{"compound": "H6Rb3Rh", "space_group": "Fm-3m", "method": "DFT-PBEsol", "remark": "without LO-TO splitting", "maximum zone-center phonon frequency (no LO-TO splitting) [cm^-1]": 1937}
{"compound": "Pd7Sb", "space_group": "Fm-3m", "method": "HSEsol", "remark": "without LO-TO splitting", "maximum zone-center phonon frequency (no LO-TO splitting) [cm^-1]": 234}
{"compound": "AsGeTe2Ti2", "space_group": "P-4m2", "system": "same cell size and shape as Ti2SiAsTe2", "method": "DFT (LDA)", "remark": "without LO-TO splitting", "maximum zone-center phonon frequency (no LO-TO splitting) [cm^-1]": 312}
{"compound": "Ag2CdSnTe4", "space_group": "I-42m", "method": "DFT-PBEsol", "remark": "without LO-TO splitting", "maximum zone-center phonon frequency (no LO-TO splitting) [cm^-1]": 179}
{"compound": "Ba2La4SO7", "space_group": "R3m", "system": "+4.5% biaxial strain in the (0001) plane", "method": "DFT-HSE06", "remark": "without LO-TO splitting", "maximum zone-center phonon frequency (no LO-TO splitting) [cm^-1]": 443}
{"compound": "Cu2LaMg", "space_group": "Fm-3m", "system": "(111) biaxial strain, ε∥ = +3.6%, ε⊥ = 0", "method": "optB88-vdW", "remark": "doubtful: the result may have an error that comes from the set-up or the analysis; without LO-TO splitting", "maximum zone-center phonon frequency (no LO-TO splitting) [cm^-1]": 235}
{"compound": "GaInY", "space_group": "P3m1", "method": "DFT-PBEsol", "remark": "without LO-TO splitting", "maximum zone-center phonon frequency (no LO-TO splitting) [cm^-1]": 200}
{"compound": "Ir5Pt", "space_group": "Cmmm", "method": "DFT-PBEsol", "remark": "without LO-TO splitting", "maximum zone-center phonon frequency (no LO-TO splitting) [cm^-1]": 200}
{"compound": "BrCa4ClH6", "space_group": "C2/m", "system": "biaxial ε∥ = +0.75%, (010) plane", "method": "DFT-PBEsol", "remark": "without LO-TO splitting", "maximum zone-center phonon frequency (no LO-TO splitting) [cm^-1]": 1115}
{"compound": "Ta2NbCN2", "space_group": "Cm", "method": "PET-MAD-S 1.6 (machine-learned potential)", "remark": "without LO-TO splitting", "maximum zone-center phonon frequency (no LO-TO splitting) [cm^-1]": 655}
{"compound": "ZnMg3", "space_group": "P-6m2", "method": "DFT-HSE06", "remark": "without LO-TO splitting", "maximum zone-center phonon frequency (no LO-TO splitting) [cm^-1]": 245}
{"compound": "AgLiMgSe3SiTe", "space_group": "P1", "method": "DFT-PBEsol", "remark": "without LO-TO splitting", "maximum zone-center phonon frequency (no LO-TO splitting) [cm^-1]": 412}
{"compound": "GeTeZr", "space_group": "P4/nmm", "method": "DFT-PBEsol", "remark": "without LO-TO splitting", "maximum zone-center phonon frequency (no LO-TO splitting) [cm^-1]": 239}
{"compound": "Nb7Ta2", "space_group": "C2/m", "system": "(100) biaxial strain, ε∥ = +2%, ε⊥ = 0", "method": "DFT-r2SCAN", "remark": "without LO-TO splitting", "maximum zone-center phonon frequency (no LO-TO splitting) [cm^-1]": 178}
{"compound": "CdMg2Te4Zn", "space_group": "Cm", "system": "under uniaxial strain of +1.5% in the [010] direction, other dimensions fixed", "method": "DFT-r2SCAN", "remark": "without LO-TO splitting", "maximum zone-center phonon frequency (no LO-TO splitting) [cm^-1]": 260}
{"compound": "Ag3Ga", "space_group": "Pm-3m", "system": "biaxial ε∥ = +1.6%, (111) plane", "method": "DFT-HSE06", "remark": "without LO-TO splitting", "maximum zone-center phonon frequency (no LO-TO splitting) [cm^-1]": 150}
{"compound": "B5N2P2Sb", "space_group": "R3m", "method": "PET-OMat-S (machine-learned potential)", "remark": "without LO-TO splitting", "maximum zone-center phonon frequency (no LO-TO splitting) [cm^-1]": 1010}
{"compound": "OTa", "space_group": "R-3m", "method": "PET-MAD-S 1.6 (machine-learned potential)", "remark": "without LO-TO splitting", "maximum zone-center phonon frequency (no LO-TO splitting) [cm^-1]": 324}
{"compound": "TiZrTaSe6", "space_group": "P3m1", "system": "-0.75% biaxial strain in the (0001) plane", "method": "r²SCAN+rVV10", "remark": "without LO-TO splitting", "maximum zone-center phonon frequency (no LO-TO splitting) [cm^-1]": 309}
{"compound": "ordered In0.25Ga0.75P", "space_group": "Pm", "system": "at 6 GPa", "method": "GFN1-xTB (tight binding)", "remark": "without LO-TO splitting", "maximum zone-center phonon frequency (no LO-TO splitting) [cm^-1]": 396}
{"compound": "infinite-layer CaCuO2", "system": "biaxial ε∥ = +3%, (100) plane", "method": "DFT-PBEsol", "remark": "without LO-TO splitting", "maximum zone-center phonon frequency (no LO-TO splitting) [cm^-1]": 646, "experimental value": "CaCuO2 (infinite-layer, P4/mmm): highest zone-centre phonon = 573 cm⁻¹ (film, 300 K, infrared reflectivity)"}
{"compound": "CsHNaP", "space_group": "P3m1", "system": "at 1 GPa", "method": "PBEsol+D4", "remark": "without LO-TO splitting", "maximum zone-center phonon frequency (no LO-TO splitting) [cm^-1]": 2153}
{"compound": "InO", "space_group": "I4/mmm", "method": "DFT-PBEsol", "remark": "without LO-TO splitting", "maximum zone-center phonon frequency (no LO-TO splitting) [cm^-1]": 514}
{"compound": "anti-CdI2-type Ti2O", "space_group": "P-3m1", "method": "DFT-PBEsol", "remark": "without LO-TO splitting", "maximum zone-center phonon frequency (no LO-TO splitting) [cm^-1]": 505}